First-principles data

Formula; Space group; Case; Theory; Remark; Result; experiment
half-Heusler HfCoBi; F-43m; Ni substituting for Co, 1 in 8; r2SCAN; -; "cell parameter a 6.150 Å; ⟨d_NN⟩ (dopant site, 8-fold coordination) 2.686 Å; ΔV_atom/V_atom 0.370 %"; -
CdSnP2; R3m; Ag substituting for Cd, 1 in 7; PBEsol; -; "cell parameter a 4.135 Å; lattice parameter c 20.27 Å; ⟨d_NN⟩ (dopant site, 4-fold coordination) 2.414 Å; ΔV_atom/V_atom -1.190 %"; -
Sc5InN6; C2/m; -; PBEsol; -; "cell parameter a 10.54 Å; length of lattice vector b 3.192 Å; lattice parameter c 9.018 Å"; -
HgMnTe2; P-4m2; In at the Hg position (In(Hg)), 1 in 8; PBE; -; "cell parameter a 4.591 Å; lattice parameter c 6.398 Å; ⟨d_NN⟩ (dopant site, 4-fold coordination) 2.891 Å; ΔV_atom/V_atom 0.704 %"; -
Al3NPAs; P3m1; Ge at the As position (Ge(As)), 25% Ge; r2SCAN; -; "cell parameter a 3.631 Å; lattice parameter c 9.191 Å; ⟨d_NN⟩ (dopant site, 4-fold coordination) 2.392 Å; ΔV_atom/V_atom -0.434 %"; -
CuPt-ordered In0.5Ga0.5P; R3m; -; PBEsol; -; "cell parameter a 3.999 Å; lattice parameter c 19.68 Å"; -
ordered W0.5Mo0.5B2; R3m; -; PBEsol; -; "cell parameter a 3.001 Å; lattice parameter c 20.88 Å; volumetric mass density 9.881 g cm⁻³; average nearest-neighbor distance ⟨d_NN⟩ 1.931 Å; shortest nearest-neighbor distance 1.734 Å"; -
TiNiSi2; Pmmm; Nb at the Ti position (Nb(Ti)), 1 in 8; PBEsol; -; "cell parameter a 3.500 Å; length of lattice vector b 3.773 Å; lattice parameter c 3.792 Å; ⟨d_NN⟩ (dopant site, 12-fold coordination) 2.662 Å; ΔV_atom/V_atom 0.729 %"; -
AgPb4O4Cl; P4/n; -; rev-vdW-DF2; -; "cell parameter a 8.252 Å; lattice parameter c 6.301 Å; volumetric mass density 8.019 g cm⁻³; average nearest-neighbor distance ⟨d_NN⟩ 2.296 Å; average layer spacing d_avg 6.301 Å"; a = 8.197, c = 6.257 Å (diffraction)
PbTiO3; P-1; Al at the Pb position (Al(Pb)), 1 in 8; PBE; -; "cell parameter a 3.760 Å; length of lattice vector b 9.199 Å; lattice parameter c 8.973 Å; ⟨d_NN⟩ (dopant site, 5-fold coordination) 1.902 Å; ΔV_atom/V_atom -2.723 %"; -
PtNi3Al4; C2/m; Ir at the Pt position (Ir(Pt)), 1 in 4; PBEsol; -; "cell parameter a 5.862 Å; length of lattice vector b 11.66 Å; lattice parameter c 2.889 Å; ⟨d_NN⟩ (dopant site, 14-fold coordination) 2.712 Å; ΔV_atom/V_atom -0.422 %"; -
TiPtSi; I-4m2; Ta substituting for Ti, under -0.8% of biaxial strain in the (001) plane (on the ordered crystal's own axes), 12.5% Ta; PBE; -; "cell parameter a 4.138 Å; lattice parameter c 5.985 Å; ⟨d_NN⟩ (dopant site, 4-fold coordination) 2.559 Å; ΔV_atom/V_atom 0.575 %"; -
Ti2GeSi3; C2; -; PBE; -; "cell parameter a 4.871 Å; length of lattice vector b 8.364 Å; lattice parameter c 4.952 Å; cell angle beta (conventional cell) 119.4 degrees"; -
GaAl5Sb6; Pm; -; PBEsol; -; "cell parameter a 7.540 Å; length of lattice vector b 4.361 Å; lattice parameter c 10.66 Å"; -
LiPtF6; R-3; -; PBE; -; "cell parameter a 5.179 Å; lattice parameter c 13.68 Å"; a = 4.975 Å (single crystal, 100 K, single-crystal X-ray diffraction)
PdZnAl4; R-3m; -; PBEsol; -; "cell parameter a 4.161 Å; lattice parameter c 20.58 Å; volumetric mass density 4.517 g cm⁻³; average nearest-neighbor distance ⟨d_NN⟩ 2.531 Å; shortest nearest-neighbor distance 2.512 Å"; -
YCu; Pm-3m; Cd at the Cu position (Cd(Cu)), 1 in 16; PBEsol; -; "cell parameter a 3.442 Å; ⟨d_NN⟩ (dopant site, 8-fold coordination) 3.071 Å; ΔV_atom/V_atom 1.476 %"; -
Cs3BrI2; Cmmm; -; PBEsol; -; "cell parameter a 6.295 Å; length of lattice vector b 18.72 Å; lattice parameter c 4.431 Å"; -
monoclinic HfO2; -; -; PBE; -; "cell parameter a 5.140 Å; length of lattice vector b 5.190 Å; lattice parameter c 5.325 Å; volumetric mass density 9.984 g cm⁻³; average nearest-neighbor distance ⟨d_NN⟩ 2.080 Å; cell angle beta (conventional cell) 99.69 degrees"; a = 5.116, b = 5.172, c = 5.295 Å (on the paper's own axes), density 10.108 g/cm³ (monoclinic, baddeleyite type, 298 K, X-ray density)
MgSiN2; R3m; -; PBEsol; -; "cell parameter a 3.075 Å; lattice parameter c 15.90 Å"; -
ordered Ba0.5Sr0.5F2; R-3m; -; PBE; -; "cell parameter a 4.297 Å; lattice parameter c 20.99 Å; volumetric mass density 4.466 g cm⁻³; average nearest-neighbor distance ⟨d_NN⟩ 2.570 Å; shortest nearest-neighbor distance 2.518 Å"; -
β-Si3N4; -; -; LDA; -; "cell parameter a 7.590 Å; lattice parameter c 2.898 Å; volumetric mass density 3.222 g cm⁻³; average nearest-neighbor distance ⟨d_NN⟩ 1.728 Å; shortest nearest-neighbor distance 1.726 Å"; a = 7.608, c = 2.911 Å (β), density 3.19 g/cm³ (β, hexagonal, theoretical density)
2H-MoS2; P6_3/mmc; under +1% of biaxial strain in the (0001) plane; PBE+D3(BJ); -; "cell parameter a 3.179 Å; lattice parameter c 12.03 Å"; unstrained MoS2 (β (hP6), P63/mmc): a = 3.16, c = 12.294 Å
Ba2SnTiO6; P4mm; -; PBE; -; "cell parameter a 5.782 Å; lattice parameter c 4.215 Å"; -
ordered In0.75Ga0.25P; Amm2; Al at the Ga position (Al(Ga)), 1 in 4; PBEsol; -; "cell parameter a 4.077 Å; length of lattice vector b 8.168 Å; lattice parameter c 11.55 Å; ⟨d_NN⟩ (dopant site, 4-fold coordination) 2.413 Å; ΔV_atom/V_atom 0.034 %"; -
ordered Hf1.5Ti1.5CN2; Cm; -; r2SCAN; -; "cell parameter a 10.40 Å; length of lattice vector b 3.134 Å; lattice parameter c 8.888 Å"; -
Al4P3As; R3m; -; PBE; -; "cell parameter a 3.932 Å; lattice parameter c 38.54 Å"; -
ordered Ta0.5Nb0.5Al3; C2/m; -; PBEsol; -; "cell parameter a 9.348 Å; length of lattice vector b 3.823 Å; lattice parameter c 7.646 Å"; -
A15 Nb3Ge; Pm-3n; -; PBE; -; cell parameter a 5.154 Å; a = 5.166 Å (β-W)
TlInBi2; Pmma; Mg at the In position (Mg(In)), 12.5% Mg; r2SCAN; doubtful: the cells may differ in a second way, such as a distortion that only some of them made, so their differences needn't come from the stated change; "cell parameter a 4.896 Å; length of lattice vector b 5.285 Å; lattice parameter c 9.741 Å; ⟨d_NN⟩ (dopant site, 12-fold coordination) 3.373 Å; ΔV_atom/V_atom 0.117 %"; -
GeC; C2; -; PBE; -; "cell parameter a 4.188 Å; length of lattice vector b 20.88 Å; lattice parameter c 2.720 Å"; -
ordered Zr0.25Ti0.75O2; C222; Ta at the Ti position (Ta(Ti)) (site 1 of 2), 1 in 9; PBEsol; -; "cell parameter a 5.449 Å; length of lattice vector b 9.851 Å; lattice parameter c 5.455 Å; ⟨d_NN⟩ (dopant site, 6-fold coordination) 1.978 Å; ΔV_atom/V_atom 1.203 %"; -